Computed values

Ni3Te4 [C2/m] / r2SCAN / volume 20 Å³/atom
InNaTe2 [No. 140] / r2SCAN / volume 32 Å³/atom [experiment: volume = 31.53 Å³/atom (diffraction)]
EuNaOs4P4 [No. 123] / r2SCAN / formation energy -0.6 eV/atom
ditellurium chloride [No. 69] / r2SCAN+D4 / volume 31 Å³/atom
BaAlSi [P-6m2] / isotropic Eliashberg theory in PBEsol / superconducting temperature by isotropic Eliashberg theory 3.6 K
NiSb4U2 [No. 115] / PBE / volume 24 Å³/atom
TaNCl2 [Imm2] / PBE / magnetic moment 0.0 μB/atom
FeIrMnO6 [No. 102] / r2SCAN / magnetic moment 0.7 μB/atom
Ir2LaSnY [No. 136], spin polarization neglected / r2SCAN / density 10.74 g/cm³ / cohesive energy 5.85 eV/atom / states at Fermi level 0.59 per eV per atom
Mg4MnO5 [No. 166] / r2SCAN+U / magnetic moment 0.0 μB/atom
potassium manganese chloride [No. 74] / r2SCAN+U / volume 32 Å³/atom
Bi2VO5 [I4mm] / r2SCAN+rVV10 / lead of parallel spins over the best other order -30.9 meV per magnetic atom
B8Ir5Na4Pd3 [No. 3] / r2SCAN / volume 14 Å³/atom
C2H6OSe [No. 2] / r2SCAN+D4 / magnetic moment 0.0 μB/atom
MnCr5O16 [P21/c] / r2SCAN / formation energy -1.8 eV/atom
alpha-lead orthovanadate [No. 5] / r2SCAN / shear modulus 22.1 GPa / Young's modulus 56 GPa
CuGaTh [No. 194] / r2SCAN / density 9.59 g/cm³ / states at Fermi level 0.498 per eV per atom
SrMg2Bi2 [P-3m1] / r2SCAN / volume 32 Å³/atom
AsLi2Rb [No. 59] / r2SCAN / volume 25 Å³/atom
LiTaCoGa [F-43m] / PBE / volume 14 Å³/atom
OSTi3 [No. 63] / PBE / magnetic moment 0.0 μB/atom
LaLiP2Se6 [No. 146], gap: HSE06, wavelength: 589, thickness: 500 / r2SCAN+D4 with independent particles and HSE06's gap / electronic permittivity by independent particles 6.48
CdMg2MoO6 [No. 146] / r2SCAN / magnetic moment 0.0 μB/atom
RbZn4Sb3 [P4/mmm] / r2SCAN+rVV10 / density 5.61 g/cm³ / energy above competing phases 17 meV/atom / cohesive energy 2.20 eV/atom / states at Fermi level 0.13 per eV per atom